| formula | space group | case | method | remark | computed band gap [eV] | experimental value |
|---|---|---|---|---|---|---|
| Cd3Hg3Se2TeS3 | Cm, monoclinic | - | HSE | - | 0.5 | - |
| γ-indium(II) selenide | - | -1% [1-100] uniaxial strain | HSE06+D3 | - | 1.3 | unstrained InSe (γ, R3m): band gap = 1.26 eV (single crystal, 300 K, direct) |
| ordered GeS0.2Se0.6Te0.2 | R3m, rhombohedral | biaxial ε_∥ = -0.5%, (0001) plane | HSEsol | - | 0.4 | - |
| NaRbK2OI2 | I4mm, tetragonal | - | DD-RSH-CAM | - | 4.4 | - |
| Pd3Se2 | R32, rhombohedral | pressure: 10 GPa | HSE | - | 0.0 | - |
| delafossite PtCoO2 | - | shear strain of +3% between the [1-100] and [11-20] directions | HSE | - | 0.0 | unstrained PtCoO2 (delafossite 3R, R-3m): band gap = 0 eV (metallic, no gap) |
| KNa2Au3SbAs | R3m, rhombohedral | - | HSE | - | 0.6 | - |
| PtCuPS2 | Cmc2_1, orthorhombic | - | r²SCAN+SOC | doubtful: the gap is so narrow that the bands may be crossed or inverted | 0.1 | - |
| ordered YIn1.5Ga1.5N4 | P3m1, trigonal | - | HSE | - | 1.6 | - |
| W2CoIr3 | R-3m, rhombohedral | using the Nb2CoIr3 cell parameters | PBEsol+DMFT | - | 0.0 | - |
| CsRb2InBr3Cl | Pm, monoclinic | biaxial ε_∥ = +1.6%, (001) plane | TASK | - | 5.1 | - |
| ZnMg3 | P-6m2 | - | HISS | - | 0.0 | - |